double perovskite Cs2AgAsBr6 by DFT-HSE06 -> calculated band gap Eg 1.39 eV
NaPtSb in F-43m, cubic by r2SCAN, from the optical spectrum -> plasma frequency ωp of the free electrons 6.30 eV
ScTeCl in Cmcm, orthorhombic by r2SCAN+rVV10 -> volumetric mass density 4.16 g/cm^3, energy above the lowest-energy combination of other phases 38 meV/atom, crystal binding energy relative to isolated atoms 4.56 eV/atom
KCO3 in P-1, triclinic by DFT-r2SCAN -> V/N 15.5 Å³/atom; vs measured: KCO3 (P21/c): volume = 15.44 Å³/atom (diffraction)
AcAgPb in P6_3mc, hexagonal by DFT-r2SCAN -> total magnetic moment per atom 0.00 μB/atom
TlPbSCl in P-1 by r2SCAN, of the electrons alone -> double refraction 0.242, index of refraction (n) 2.698
MnSi in P4/mmm, tetragonal by DFT-r2SCAN -> calculated band gap Eg 0.00 eV; vs measured: MnSi (P213): band gap = 0 eV (a metal, no gap)
Nb3WS8 in R3m by optB86b-vdW -> total magnetic moment per atom 0.00 μB/atom
Mg2Pt2SnSb in R3m, rhombohedral by DFT-r2SCAN -> spectral width of the transparent region above the lowest plasmon frequency 0.00 eV, width of the energy window where the principal components of Re ε differ in sign 0.00 eV, CIE 1976 a,b chroma 55, lightness L* 82, CIE a* 5, yellowness (b*) 55
Li2LaIn in Fm-3m, cubic by DFT-r2SCAN -> ρ(300 K) 80.1 μΩ·cm
corundum (Al2O3) by DD-r2SCANH -> calculated band gap Eg 10.18 eV; vs measured: band gap = 8.8 eV (α (sapphire))
Bi2ZnPdO6 in P2_1/c, monoclinic by DFT-HSE06 -> calculated band gap Eg 1.88 eV
Lu2Rh2Pb in Cmmm by PBEsol, from the Fermi surface -> ⟨ħω_p⟩ 4.84 eV
K2PdBr4 in P4/mmm by r2SCAN+rVV10 -> volumetric mass density 3.67 g/cm^3, energy above the lowest-energy combination of other phases -18 meV/atom, crystal binding energy relative to isolated atoms 3.07 eV/atom; vs measured: density = 3.559 g/cm³
Ge2TeO6 in P-31m, trigonal by DFT-HSE06 -> V/N 10.9 Å³/atom
BaNbO2N in P4mm, tetragonal by DD-r2SCANH with spin-orbit coupling -> calculated band gap Eg 3.22 eV; vs measured: BaNbO2N (Pm-3m): optical gap = 1.82 eV (powder, 298 K, absorption onset, UV-Vis reflectance)
KPd2H4 in I4/mmm, tetragonal by r2SCAN+rVV10 -> volumetric mass density 4.02 g/cm^3, energy above the lowest-energy combination of other phases 190 meV/atom, crystal binding energy relative to isolated atoms 2.78 eV/atom, density of states at the Fermi level 0.20 per eV per atom
KHg2In2 in I4/mmm, tetragonal by DFT-r2SCAN -> ΔHf -0.21 eV/atom
KTeO3 in Fm-3m, cubic by DFT-r2SCAN (remark: without LO-TO splitting) -> highest Γ-point phonon frequency 609 cm^-1
zircon-type ScAsO4 in I41/amd by DFT-r2SCAN -> total magnetic moment per atom 0.00 μB/atom
InI in Cmcm, orthorhombic by HSE06+D3 -> ΔHf -0.48 eV/atom; vs measured: formation enthalpy = -116.3 kJ/mol (298 K)
Li6Zr4S11 in P-1 by DFT-r2SCAN -> ΔHf -1.71 eV/atom
α-NaNH2 in Fddd by DFT-r2SCAN -> ΔHf -0.41 eV/atom; vs measured: formation enthalpy = -123.8 kJ/mol (298.15 K)
monticellite (CaMgSiO4) in Pnma, orthorhombic by DFT-r2SCAN -> V/N 12.1 Å³/atom; vs measured: volume = 12.20 Å³/atom (diffraction)
Rb3PdF5 in P4bm, tetragonal by DFT-r2SCAN -> volumetric mass density 4.29 g/cm^3, crystal binding energy relative to isolated atoms 3.67 eV/atom
Cs3Li2GeAs3 in R32, rhombohedral by r2SCAN+rVV10 -> V/N 31.4 Å³/atom
YAu2Si2 in I4/mmm, element: Au by PBEsol, harmonic -> one-dimensional root mean square displacement of gold atoms at 298 K (PBEsol) 0.098 Å
Li2Mg5Hf10N16 in R-3m, wavelength: 633, thickness: 10 by DFT-r2SCAN -> CIE a* 0.00, yellowness (b*) 25, CIE 1976 a,b chroma 25, solar absorptivity of a planar surface 58 %, T_vis (daylight, 10 nm thick film) 81 %, width of the energy window where the principal components of Re ε differ in sign 0.81 eV
olivine-type Na2BeF4 by r2SCAN+rVV10 -> ΔHf -3.27 eV/atom
Th2GeN2Te2 in R-3m by r2SCAN+rVV10 (remark: without LO-TO splitting) -> highest Γ-point phonon frequency 500 cm^-1
BaHgS2 in Pmc2_1, orthorhombic by r2SCAN+rVV10 -> calculated Eg (direct) 1.50 eV
La2Rh2Au in P4/mbm, tetragonal by a learned potential, on a structure that the potential relaxed and DFT didn't -> MLIP-relaxed volume (no DFT relaxation) 21.80 Å³/atom, E_f (MLIP energy and geometry, not DFT-relaxed) -0.686 eV/atom, ΔE_MLIP vs. competing phases (MLIP-relaxed, not DFT-relaxed) 34 meV/atom